{"compound": "Co3Ir", "space_group": "Pmmn", "method": "DFT-r2SCAN", "bulk modulus B [GPa]": 243}
{"compound": "W2CoB2 (tungsten cobalt boride)", "space_group": "Immm, No. 71", "method": "DFT-r2SCAN", "bulk modulus B [GPa]": 359}
{"compound": "Ba2ScWO6 (barium scandium tungsten oxide)", "space_group": "R-3m, No. 166", "method": "r2SCAN+U", "bulk modulus B [GPa]": 163}
{"compound": "AgTi3Se6 (silver titanium selenide)", "space_group": "R-3, No. 148", "method": "DFT-r2SCAN", "bulk modulus B [GPa]": 45}
{"compound": "Y3GaO (yttrium gallium oxide)", "space_group": "Cmcm, No. 63", "method": "DFT-r2SCAN", "bulk modulus B [GPa]": 86}
{"compound": "3R-niobium disulfide", "method": "r2SCAN+rVV10", "bulk modulus B [GPa]": 51, "experiment": "bulk modulus 57 GPa (3-layer polytype, powder X-ray diffraction in a diamond anvil cell to 14 GPa)"}
{"compound": "Rh3As2 (rhodium arsenide)", "space_group": "P-4m2, No. 115", "method": "DFT-r2SCAN", "bulk modulus B [GPa]": 192}
{"compound": "Ge2SbO6", "space_group": "C2/c, No. 15", "method": "DFT-r2SCAN", "bulk modulus B [GPa]": 59}